Computed values

Task: estimate the DFT (PBEsol) result for In2Sc3N5 [I4/mmm].
Answer: calculated minimum direct energy gap 0.510 eV

Task: estimate the PET-OMat-S (machine-learned potential) result for W2ZnCdO8 [P2] (at 20 GPa).
Answer: mean atomic volume 11.0 Å³/atom

Q: What does DFT (PBE) give for Li2TaNbO6 [R-3] (-1% biaxial strain in the (0001) plane)?
A: The mean atomic volume is 10.7 Å³/atom.

Q: What does SevenNet-0 (machine-learned potential) give for lanthanum aluminate (LaAlO3) [I4/mcm]?
A: The relative energy E_rel (reference: Pm-3m structure) is -5.90 meV atom⁻¹.

Task: estimate the DFT (LDA) result for lead metastannate (PbSnO3) [Amm2] (remark: doubtful: it includes the strain energy of another functional's geometry).
Answer: enthalpy of formation -1.67 eV/atom

As measured, TaTlS3 (Pnma) has a band gap of 0.78 eV (chain structure of edge-sharing double octahedra, powder, optical measurement).
Q: What does DFT (PBE) give for TaTlS3 [Pnma]?
A: The calculated minimum direct energy gap is 0.647 eV.

Q: What does DFT (PBEsol) give for cubic AlPt3?
A: The mean atomic volume is 14.5 Å³/atom.

Q: What does HSE06@PBE give for Sr2H2ClBr [P4mm] (at 4 GPa)?
A: The calculated minimum direct energy gap is 4.723 eV.

Q: What does DFT (PBEsol) give for C5Si [P3m1] (+1.5% equibiaxial strain in (0001))?
A: The CBM effective mass is 0.42 m0.

Task: estimate the MACE-MPA-0 (machine-learned potential) result for Nb3TaAs2P2 [Cm] (+1% equibiaxial strain in (001)).
Answer: mean atomic volume 16.7 Å³/atom

Q: What does PET-OMAD-S (machine-learned potential) give for beta-tin nitride [P6_3/m]?
A: The mean atomic volume is 16.6 Å³/atom.

As measured, KTa0.5Nb0.5O3 (alloy) has a band gap of 3.6 eV.
Q: What does DFT (PBEsol) give for NbTaK2O6 [P4/mmm]?
A: The calculated electronic band gap is 1.57 eV.